- rutile-type nickel fluoride, chlorine replacing fluorine (ClF), 1 in 16: PBEsol net spin magnetization integrated over the cell 0.000 μ_B, largest local magnetic moment (spin contribution) 1.604 μ_B
- Mg$_2$CdSe$_3$ (magnesium cadmium selenide) in Cc, (010) face, 12.7 Å film: TASK ionization potential 6.54 eV
- Br$_4$Cs$_3$F$_4$Rb in Amm2: HSE06 G$_{Hill}$ 6.42 GPa, modulus of elasticity (Hill average) 17.10 GPa, RbBrF–CsBrF mixing energy (I4/mmm endmembers as reference) 4.100 meV/atom, ν (Hill average) 0.332, isotropic aggregate V$_P$ 2.540 km s⁻¹, transverse acoustic velocity v$_T$ in polycrystalline form 1.275 km s⁻¹
- La-Ag-Sn compound La$_5$Ag$_4$Sn in P4/mmm: r2SCAN density of states within about 0.2 eV of the Fermi energy 0.896 states/eV per atom
- CaScSe$_2$ (calcium scandium selenide) in P4/nmm, (100) face, 9.9 Å film: vdW-DF-cx (remark: doubtful) density of states within about 0.2 eV of the Fermi energy 0.599 states/eV per atom
- RuO$_2$ (ruthenium dioxide) in C2/m, nitrogen replacing oxygen (NO) (site 1 of 3), 1 in 24: r2SCAN ΔE$_{sub}$ 2.28 eV
- Al6As5Sb in Pm, neutral Al vacancy (site 2 of 6), 24-atom cell: r2SCAN0 computed gap between the highest occupied and lowest unoccupied levels 0.000 eV
- K2Li2RhO4 in C2/m, Na substituting for Li, 12.5% Na: HSE06 (remark: doubtful: the cell isn't fully relaxed) computed largest eigenvalue gap in the neighborhood of the Fermi level 1.061 eV, computed gap between the highest occupied and lowest unoccupied levels 1.061 eV, net spin magnetization integrated over the cell 4 μ_B, largest local magnetic moment (spin contribution) 0.627 μ_B
- Ge4SSe3 in P21, Sb substituting for Se (site 1 of 3), 1 in 12: HSE06 (remark: doubtful: it includes the strain energy of another functional's geometry) ΔE$_{sub}$ 1.72 eV
- BaCa2RuFe2O9 in P3m1: PBEsol magnetic moment per atom 0.63 μ_B/atom
- La-Pt-Au compound LaPt$_2$Au$_2$ in Immm: PBEsol density 15.46 g/cm³, average nearest-neighbor distance ⟨d$_{NN}$⟩ 2.663 Å, a 4.823 Å, unit-cell edge length b 6.028 Å, cell length c 6.819 Å, Au–neighbour distance averaged over the 9 closest atoms 2.953 Å
- Ni-Al compound Ni$_4$Al in I4/m, (001) face, 5.3 Å film: r2SCAN average nearest-neighbor distance ⟨d$_{NN}$⟩ 2.425 Å, film thickness t from the outermost nuclear positions 3.612 Å, closest atom–atom distance 2.414 Å
- Cs$_2$AgCuO$_4$ (cesium silver copper oxide) in Amm2, neutral copper vacancy defect (VCu), 32-atom cell: HSE06 (remark: doubtful) computed largest eigenvalue gap in the neighborhood of the Fermi level 1.115 eV
- AgInTe$_2$ (silver indium telluride) in Pmn2$_1$: PBEsol cell volume per atom 33.2 Å³/atom; vs observed: AgInTe2 (I-42d): volume = 33.02 Å³/atom (diffraction)
- GeSi$_5$W$_3$ in I4mm, (110) face, 6.8 Å film: r2SCAN+SOC work function φ 4.33 eV
- Zr-Ir-Ga compound Zr$_3$IrGa$_5$ in P31m, neutral gallium vacancy defect (VGa) (12-fold site), 27-atom cell, from the pure elements: r2SCAN E$_f$ 1.81 eV